ordered Cd0.5Zn0.5O (P-4m2), +2.4% (001) biaxial strain
functional: GGA-PBEsol
remark: without LO-TO splitting
highest phonon wavenumber at q = 0 (without LO–TO splitting): 474 1/cm

beta-Li3PO4 (Pmn21), +1.5% biaxial strain in the (100) plane, other dimensions held
functional: GGA-PBE
remark: without LO-TO splitting
highest phonon wavenumber at q = 0 (without LO–TO splitting): 994 1/cm
observed: unstrained Li3PO4 (Pmn21): highest zone-centre phonon = 1093 cm⁻¹ (powder, infrared absorption)

Pb2Zn5STe6 (R3m)
functional: SevenNet-0+D3(BJ) (machine-learned potential)
remark: without LO-TO splitting
highest phonon wavenumber at q = 0 (without LO–TO splitting): 264 1/cm

KTlI2 (P-3m1)
functional: r²SCAN
remark: without LO-TO splitting
highest phonon wavenumber at q = 0 (without LO–TO splitting): 116 1/cm